Computed values

Crystal & Symmetry & System & Method & Result & lab value \\
\hline
BeZn5S3Te3 & No. 156 & - & vdW-DF3-opt1 & computed direct gap Eg,dir 0.148 eV & - \\
Se & No. 12 & - & LC-ωPBE & computed direct gap Eg,dir 5.420 eV & Se (P3221): smallest direct gap = 1.95 eV (at an unstated temperature) \\
Zn2SiO4 & No. 121 & - & r²SCAN+D3(BJ)-ATM & computed direct gap Eg,dir 3.814 eV & Zn2SiO4 (willemite, R-3): band gap = 5.4 eV \\
Mg4SSe2Te & No. 160 & - & DFT (LDA) & computed direct gap Eg,dir 1.498 eV & - \\
Mg2CdZnSe4 & No. 8 & - & hybrid DFT (HSE06) & computed direct gap Eg,dir 2.591 eV; harmonic mean of the directional hole effective masses 0.444 mₑ; Hill shear modulus 18.63 GPa; Young's modulus E in the Hill approximation 49.88 GPa; Poisson's ratio (Voigt–Reuss–Hill average) 0.339; polycrystalline longitudinal sound velocity 4.218 km s⁻¹ & - \\
SnHfF6 & Fm-3m & - & DSH & computed direct gap Eg,dir 8.172 eV & - \\
Be2AsN3 & No. 36 & - & hybrid DFT (HSE06) & computed direct gap Eg,dir 5.380 eV & - \\
SnSb2Te4 & No. 166 & - & HISS & computed direct gap Eg,dir 0.610 eV & - \\
K2ZnPbO4 & No. 10 & - & GW (G₀W₀@r²SCAN) & computed direct gap Eg,dir 2.772 eV & - \\
CO2 & No. 5 & -2% equibiaxial strain in (001) & DD-r²SCANH & computed direct gap Eg,dir 12.85 eV & - \\
Cs2HfF6 & P-3m1 & on the lattice of Fr2HfF6 & hybrid DFT (HSE06) & computed direct gap Eg,dir 9.331 eV & - \\
Sc2InAl3N6 & No. 6 & - & optB88-vdW & computed direct gap Eg,dir 1.494 eV & - \\
AlB7N8 & P3m1 & -0.5% biaxial strain in the (0001) plane & GFN1-xTB (tight binding) & computed direct gap Eg,dir 0.585 eV & - \\
C2H6Zn & P21/c & at 2 GPa & HSE06+D3 & computed direct gap Eg,dir 5.683 eV & - \\
SbBr3 & P-1 & at 2 GPa & HSE06+D3(BJ) & computed direct gap Eg,dir 2.666 eV & - \\
GaS & No. 166 & - & GW (G₀W₀@HSE06) & computed direct gap Eg,dir 3.200 eV & GaS (3-layer polytype, R-3m): band gap = 2.55 eV (film, room-temperature photoluminescence) \\
CsRb2InBr3Cl & Pm & +0.8% biaxial strain in the (001) plane & hybrid DFT (HSE06) & computed direct gap Eg,dir 4.212 eV & - \\
SiGeO4 & No. 1 & +0.5% equibiaxial strain in (100) & LAK & computed direct gap Eg,dir 5.245 eV & - \\
CsAuS & No. 63 & - & DFT (LDA) & computed direct gap Eg,dir 1.806 eV & - \\
Pb2CdSnSe4 & No. 160 & uniaxial strain ∥ [0001]: +1.6% & WC & computed direct gap Eg,dir 0.400 eV & - \\
Hg3TeS2 & No. 5 & lattice parameters set to Cd3TeS2 values & hybrid DFT (HSE06) & computed direct gap Eg,dir 1.455 eV & - \\
BaHSI & P63mc & - & DFT (LDA) & computed direct gap Eg,dir 3.568 eV & - \\
LiMgZrAu & No. 216 & - & r²SCANh & computed direct gap Eg,dir 0.827 eV & - \\
SnSi11 & P-4m2 & - & HSEsol & computed direct gap Eg,dir 0.819 eV & - \\
BeZn3Te4 & P-43m & -3% biaxial strain in the (001) plane & hybrid DFT (HSE06) & computed direct gap Eg,dir 2.553 eV & - \\
Fr4AgBr3 & Cmmm & - & r²SCANh & computed direct gap Eg,dir 2.863 eV & - \\
MgZrTeO6 & No. 149 & +1% equibiaxial strain in (11-20) & DD-RSH-CAM & computed direct gap Eg,dir 5.995 eV & - \\
PSF3 & No. 31 & pressurized to 0.5 GPa & rVV10 & computed direct gap Eg,dir 4.110 eV & - \\
Zn2SnSiN4 & No. 82 & -2% equibiaxial strain in (001) & DD-RSH-CAM & computed direct gap Eg,dir 3.422 eV & - \\
Fr6H2BrCl3 & No. 8 & +3% equibiaxial strain in (100) & hybrid DFT (HSE06) & computed direct gap Eg,dir 3.577 eV & - \\
Cd3HgS4 & No. 215 & - & B3LYP & computed direct gap Eg,dir 1.877 eV & - \\
AgCuAl2Se4 & No. 82 & pressurized to 4 GPa & PBE0-1/3 & computed direct gap Eg,dir 3.815 eV & - \\